C₂₄H₂₀ClNO₂Te₂ (space group P-1) by rVV10 (remark: doubtful) -> hole effective mass (harmonic mean over directions) 6.134 m_0
Bi₃SbS₂Te₄ (space group R3m), -3.6% (0001) biaxial strain, out-of-plane dimension fixed by r2SCAN+D3(BJ) -> calculated energy band gap 0.71 eV
Ca₂MoO₄ (space group I4/mmm) by r²SCAN -> volume 13.0 Å^3/atom
Ba₄TiRu₃O₁₂ (space group R-3m) by MACE-MPA-0 (machine-learned potential) -> lowest zone-centre optic mode frequency (negative when imaginary) 64.65 cm-1
AlTe₃ (space group Cmcm) by rev-vdW-DF2 -> near-Fermi-level density of states (DOS, window half-width ≈ 0.2 eV) 0.426 states/eV per atom
CsPbCO₃F (space group P-6m2) by GW (G0W0 from HSE06) -> calculated energy band gap 5.81 eV [measured: band gap = 4.1 eV (experimental value quoted from Tran et al. 2014)]
RbKZnSe (space group F-43m) by AM05 -> conduction-band effective mass 0.43 m_0
CrAg₅ (space group Cmmm) by MACE-MPA-0 (machine-learned potential) -> K0 89 GPa
Ir₂PtAl₃ (space group P4/mmm), at the lattice parameters of Co₂PtAl₃ by r²SCAN -> near-Fermi-level density of states (DOS, window half-width ≈ 0.2 eV) 0.183 states/eV per atom, VRH shear modulus G 149.6 GPa, Hill-averaged Young's modulus 397.2 GPa, elastic stiffness coefficient c11 647.1 GPa, elastic stiffness coefficient c12 215.3 GPa, elastic stiffness coefficient c13 330.3 GPa
Ag₂InBS₄ (space group I-4) by HSE -> calculated energy band gap 2.21 eV
CoPd₃ (space group R-3m), at 10 gigapascals by MEAM (force field) -> volume 13.4 Å^3/atom
Ca₃Sn₂O₇ (space group I4/mmm) by GGA-PBEsol -> lowest zone-centre optic mode frequency (negative when imaginary) -129.4 cm-1
Rh2O3(II)-type diiron trioxide (space group Pbcn), -2.25% (100) biaxial strain, out-of-plane dimension fixed by GGA-PBEsol -> magnetic moment 0.40 μB/atom [measured: unstrained Fe2O3 (γ, defect spinel, Fd-3m): saturation moment per atom = 0.472 μB (4.2 K)]
MnFe₂Pt₂Co₅ (space group P4mm) by GGA-PBEsol -> density ρ 11.94 g/cm^3, average nearest-neighbor distance 2.443 Å, unit-cell edge length a 2.801 Å, c lattice constant 15.10 Å, average of the 12 shortest interatomic distances from the Co site 2.591 Å
Cr2NiAu (space group P4/mmm) by SCAN+rVV10 -> magnetic moment 0.16 μB/atom
RuNi5 (space group Amm2), +3.6% biaxial strain in the (010) plane, other dimensions held by GGA-PBEsol -> average nearest-neighbor distance 2.501 Å, shortest bond length from Ni to its first coordination sphere 2.501 Å, maximum first-shell bond length around nickel 2.626 Å
Cu2B2SSe3 (space group P1) by r²SCAN -> ΔEf -0.25 eV/atom
3R-silver gallate, uniaxial strain ∥ [0001]: +1.6% by HSE06+BSE -> RI at 589 nm (incl. excitons) 2.536
Cu₂ZnGeS₃Te (space group P1) by HSE -> unit-cell edge length a 6.738 Å, cell parameter along the b axis 6.783 Å, c lattice constant 7.761 Å, density ρ 4.874 g/cm^3, average nearest-neighbor distance 2.325 Å, shortest bond length from Cu to its first coordination sphere 2.262 Å
Rh₂MnIn (space group P4/mmm), parallel (FM) spin order by optPBE-vdW -> magnetic moment 1.10 μB/atom
Mn6NiBi2 (space group P-62m), -3% biaxial strain in the (10-10) plane by HSE -> calculated energy band gap 0.00 eV
Cd2SnSiP4 (space group I-4) by WC -> calculated energy band gap 1.07 eV
TlCoCl₃ (thallium cobalt trichloride) (space group P6₃/mmc), AFM ↑↓↑↓ by MS-B86bl -> max. atomic spin moment ms 2.563 μB, E − E(parallel-spin start) -54.08 meV per Co atom
Ba₄Ni (space group Fdd2) by PET-OMat-S (machine-learned potential) -> lowest zone-centre optic mode frequency (negative when imaginary) 30.34 cm-1